First-principles data

Q: What does DFT (PBE) give for Ru2N (#166)?
A: The volume is 11.3 Å³/atom.

Q: What does DFT (PBE) give for Al2GaBN4 (#6) (at 3 GPa)?
A: The volume is 9.5 Å³/atom.

Task: estimate the DFT (PBE) result for TbCoCd4 (P-62m).
Answer: volume 21.1 Å³/atom

Q: What does MACE-MPA-0 (machine-learned potential) give for RuTiPb2O6 (#123)?
A: The volume is 12.7 Å³/atom.

Q: What does DFT (r2SCAN) give for L10 FeNi?
A: The volume is 11.1 Å³/atom.
Experimentally, it has a volume of 11.49 Å³/atom (diffraction).

Task: estimate the MACE-MPA-0 (machine-learned potential) result for CsAsF6 (#148).
Answer: volume 19.1 Å³/atom

Task: estimate the DFT (r2SCAN) result for Cd2HgS3 (Imm2) (-2.25% biaxial strain in the (001) plane).
Answer: volume 25.3 Å³/atom

Task: estimate the GFN1-xTB (tight binding) result for Ni4CoSi10 (#166) (+1% uniaxial strain along [0001]).
Answer: volume 14.7 Å³/atom